GGA-PBEsol gives Na2AlBC2 in P-6m2, No. 187 a cell volume per atom of 12.5 A^3/atom.

GW (G0W0@PBE) gives rutile MgF2 ((001) in-plane biaxial strain of -0.8%) a calculated direct gap Eg,dir of 11.21 eV. In the lab, unstrained MgF2 (P42/mnm) shows a band gap of 12.4 eV (reflectance).

PET-OMat-S (machine-learned potential) gives Ge3Si3N8 in Pm a cell volume per atom of 11.6 A^3/atom.

GGA-PBE gives WTiO4 in Cmmm (-3% biaxial strain in the (100) plane) a mean density of states in a window of roughly ±0.2 eV centred on EF of 0.592 states/eV per atom, a total energy per atom referenced to zero strain of 38.09 meV atom⁻¹ and an average in-plane stress (tensile positive) of -19.21 GPa.

GGA-PBE predicts that ZrTaSi4 in F222 has a heat of formation of -0.52 eV/atom.

GGA-PBEsol predicts that KFeF3 in Pm-3m (remark: not the ground state) has a density of 3.699 g cm⁻³, a mean distance to the closest neighbouring atom of 2.212 Å, a cell length a of 4.086 Å and an average Fe-site bond length (6 nearest neighbors) of 2.043 Å. In experiments on it, a = 4.122 Å (perovskite, cubic or pseudocubic perovskite cell).

r2SCAN meta-GGA predicts that Zr3Ge3N8 in R3, No. 146 (+2% (0001) biaxial strain, out-of-plane dimension fixed) has a mean distance to the closest neighbouring atom of 1.900 Å, a smallest first-neighbour distance of zirconium of 2.012 Å and a longest center-to-vertex distance in the Zr coordination polyhedron of 2.201 Å.

GGA-PBE predicts that hexagonal close-packed Zn (uniaxial strain ε = +1% along [0001]) has a mean density of states in a window of roughly ±0.2 eV centred on EF of 0.194 states/eV per atom, a ⟨vF⟩ of 14.63 10⁵ m/s and a uniaxial stress (+ tensile, − compressive) of 1.244 GPa.

GGA-PBE predicts that scandium indium nitride (Sc5In2N7) in I4/mmm, No. 139 ((110) in-plane biaxial strain of +2%) (remark: doubtful: the gap is so narrow that the bands may be inverted) has a hole effective mass (harmonic mean over directions) of 0.389 mₑ.

DFT-LDA gives intermetallic WRe in Pm-3m, No. 221 a cell volume per atom of 15.0 A^3/atom.

r2SCAN meta-GGA gives monoclinic NiP2 in C2/c (+1.6% biaxial strain in the (100) plane) a cell volume per atom of 14.9 A^3/atom. Experiment gives unstrained NiP2 (C2/c) a volume of 14.59 Å³/atom (diffraction).

PET-MAD-S 1.6 (machine-learned potential) predicts that molybdenum silver sulfide (Mo6AgS8) in R-3, No. 148 (uniaxial strain ε = +1.5% along [1-100]) has a cell volume per atom of 18.8 A^3/atom.